{"compound": "trigonal In₄TeSe₂S", "space_group": "P3m1", "method": "HSE06@PBE", "computed minimum vertical band gap [eV]": 0.746}
{"compound": "orthorhombic ordered Si₀.₅Ge₀.₅", "space_group": "Ama2", "system": "under uniaxial strain of +1.6% in the [100] direction", "method": "PBE0", "computed minimum vertical band gap [eV]": 1.658}
{"compound": "trigonal Zr₄S₂Se₃Te₃", "space_group": "P3m1", "method": "HSE06", "computed minimum vertical band gap [eV]": 0.488}
{"compound": "HfSSe", "space_group": "P3m1", "method": "GW (G0W0 from PBE)", "computed minimum vertical band gap [eV]": 2.428}
{"compound": "wurtzite GaN", "space_group": "P6₃mc", "method": "PBE+D3(BJ)", "computed minimum vertical band gap [eV]": 1.981, "expt.": "band gap = 3.5 eV (wurtzite)"}
{"compound": "orthorhombic SrTiO₃", "space_group": "Amm2", "method": "HSE06", "computed minimum vertical band gap [eV]": 3.702, "expt.": "SrTiO3 (Pm-3m): smallest direct gap = 3.74 eV (photoelectrolysis quantum efficiency)"}
{"compound": "trigonal BeCd₃S₂Se₂", "space_group": "P3m1", "system": "under biaxial strain of +1% in the (112̄0) plane, other dimensions fixed", "method": "HSE06@PBE", "computed minimum vertical band gap [eV]": 1.701}
{"compound": "monoclinic NaZnBO₃", "space_group": "C2/c", "method": "PBEsol", "computed minimum vertical band gap [eV]": 2.995}